Computed values

PET-MAD-S 1.6 (machine-learned potential) predicts that monoclinic Ga3InBAs5 (No. 8) has a polycrystalline P-wave velocity of 4.872 km/s, a polycrystalline shear wave velocity of 2.866 km/s and a θD^el of 339.1 K. HSE06 predicts that tetragonal CuMoZr2 (No. 123) (lattice parameters set to Zr2MoAu values) has a frequency of the lowest Γ-point optical mode (negative values denote imaginary frequencies) of 30.45 cm⁻¹. HSE06 predicts that cubic CdScLaZn (No. 216) has an enthalpy of formation of -0.3 eV/atom. PBEsol gives trigonal Ca2SrO3 (No. 164) (2 GPa) a frequency of the lowest Γ-point optical mode (negative values denote imaginary frequencies) of 122.7 cm⁻¹, an orientation-averaged phonon thermal conductivity at 300 K of 9.986 W/m-K, a κph(300 K) perpendicular to the c axis of 10.61 W/m-K, a c-axis phonon thermal conductivity κph at T = 300 K of 8.733 W/m-K and an average lattice thermal conductivity of the isotopically pure crystal at 300 K of 10.09 W/m-K. DSH predicts that tetragonal AlB4N5 (No. 82) (biaxially strained by +4.5% in the (001) plane, cell otherwise fixed) has a calculated Eg of 5.5 eV. optB88-vdW predicts that trigonal Ru3As2 (No. 164) has an enthalpy of formation of 0.1 eV/atom. MACE-MPA-0 (machine-learned potential) gives tetragonal CuLa2LiO2Se2 (No. 115) a volume per atom of 19 Å3/atom. PBEsol predicts that orthorhombic AlGaMn4 (No. 65) (under biaxial strain of -2.4% in the (001) plane) has a volume per atom of 11 Å3/atom. EAM (force field) gives orthorhombic Ag2Ti (No. 63) (remark: not the ground state) a volume per atom of 17 Å3/atom. PBEsol gives orthorhombic SnCu2SSe2 (No. 36) a shear modulus (VRH average) of 24.55 GPa, an E_Hill of 65.78 GPa, a ν (Hill average) of 0.340, a polycrystalline P-wave velocity of 4.263 km/s, a polycrystalline shear wave velocity of 2.100 km/s and a θD^el of 251.8 K. LDA gives chalcopyrite CuBS2 (uniaxial strain ∥ [110]: +1%) a strain energy Es of 0.780 meV atom⁻¹ and an applied uniaxial stress (σ > 0 for tension) of 1.974 GPa. rVV10 gives monoclinic ZrSeTe (No. 12) ([100] axis strained by +1.6%, remaining dimensions unchanged) (remark: without LO-TO splitting) a highest-frequency Γ mode without LO–TO splitting of 221 cm⁻¹. PET-OMat-S (machine-learned potential) predicts that cubic V3HfCo4 (No. 229) has a volume per atom of 13 Å3/atom. PBEsol+SOC gives trigonal SnAgRbCl6 (No. 149) (remark: doubtful: it includes the strain energy of another functional's geometry) an enthalpy of formation of -1.1 eV/atom. OFR2 gives trigonal IrRuSrSe6 (No. 149) an enthalpy of formation of -0.5 eV/atom. PBEsol gives rhombohedral Al2Ga3P4N (No. 160) a frequency of the lowest Γ-point optical mode (negative values denote imaginary frequencies) of 57.89 cm⁻¹. r2SCAN+SOC predicts that orthorhombic Zr2TeS (No. 26) has an enthalpy of formation of -1.3 eV/atom. vdW-DF-cx gives triclinic AuPbSnCl7 (No. 1) (remark: doubtful) a reciprocal of the direction-averaged inverse hole effective mass of 2.249 mₑ. PBEsol predicts that tetragonal TaTiCd (No. 129) has a C33 of 122.8 GPa, a C44 of 73.94 GPa, a direction-averaged Drude plasma frequency of 3.674 eV, a basal-plane Drude plasma energy ħω_p of 4.242 eV, an intraband plasma frequency ωp (E ∥ c) of 2.121 eV and a ρ0λ averaged over transport directions of 14.58 10⁻¹⁶ Ω m². PET-OMAD-S (machine-learned potential) predicts that orthorhombic Cd2Be2SeTe3 (No. 42) has a frequency of the lowest Γ-point optical mode (negative values denote imaginary frequencies) of 60.22 cm⁻¹, an orientation-averaged phonon thermal conductivity at 300 K of 7.195 W/m-K and an average lattice thermal conductivity of the isotopically pure crystal at 300 K of 7.442 W/m-K. PBEsol gives tetragonal GaHg2NaS4 (No. 121) a θD^el of 189.9 K. PBEsol predicts that Cu3Au-type Pt3Hf (under biaxial strain of -0.75% in the (001) plane) has a volume per atom of 16 Å3/atom. Experiment gives unstrained Pt3Hf (P63/mmc) a volume of 15.83 Å³/atom (diffraction). r²SCAN gives cubic Hf4GeSn3 (No. 215) (lattice parameters set to Pb4GeSn3 values) (remark: without LO-TO splitting) a highest-frequency Γ mode without LO–TO splitting of 163 cm⁻¹. r²SCAN gives tetragonal Pt2MnNb (No. 139) (remark: not the ground state) a frequency of the lowest Γ-point optical mode (negative values denote imaginary frequencies) of 115.3 cm⁻¹. HSE06 gives rhombohedral Al2In5P4As3 (No. 160) a calculated Eg of 1.3 eV. LDA+U predicts that triclinic CuSeO3 (cupric selenite) (No. 2) (remark: not the ground state) has a net spin moment of 0.2 μB per atom. In experiments on CuSeO3 (Pnma), the saturation moment per atom is 0.14 μB (powder, magnetometry). LAK gives tetragonal Ti2ZrScAs2 (No. 107) (remark: doubtful: it includes the strain energy of another functional's geometry) an enthalpy of formation of -1.0 eV/atom. rVV10 gives monoclinic Sn3TaS5Te3 (No. 6) a bulk modulus of 28 GPa. PBEsol gives tetragonal YLaO2Te (No. 107) a volume per atom of 20 Å3/atom. PBEsol gives monoclinic Pt2ZnSi2 (No. 12) (remark: without LO-TO splitting) a highest-frequency Γ mode without LO–TO splitting of 447 cm⁻¹. HSE06 gives ScVB4 (P6/mmm) a DOS within ~0.2 eV of EF of 0.155 states/eV per atom. rVV10 predicts that PtZrSe3Te (P3m1) (on the lattice of HfZrSe3Te) has a frequency of the lowest Γ-point optical mode (negative values denote imaginary frequencies) of 14.72 cm⁻¹.